| crystal | symmetry | case | functional | magnetic moment per atom [μB per atom] | experiment |
|---|---|---|---|---|---|
| VPtTe4 | P2/m | +1% biaxial strain in the (001) plane | DFT-LDA | 0.3 | - |
| NaLiNi2O4 | P2/m | - | DFT (PBE) | 0.2 | - |
| 1T-ferrous chloride | P-3m1 | -3% biaxial strain in the (0001) plane | DFT-LDA | 1.3 | unstrained FeCl2 (R-3m): saturation moment per atom 1.467 μB (single crystal, in a saturating field, 4.2 K, saturation magnetisation above the metamagnetic transition) |
| NiO | P42/mnm | - | DFT (PBE) | 0.9 | - |
| NbV3O8 | Cmmm | +1.12% shear strain between [001] and [010] | DFT (PBEsol) | 0.3 | - |
| chromium thiophosphate (CrPS4) | - | 2D form, -1% biaxial strain in its plane | DFT (PBEsol) | 0.5 | - |
| L12 PtFe3 | - | - | PW91 | 2.1 | saturation moment per atom 2.24 μB (Cu3Au type, 0 K, ordered state) |
| VSnS4 | P-3m1 | -0.5% uniaxial strain along [1-100] | PBE+D3(BJ) | 0.2 | - |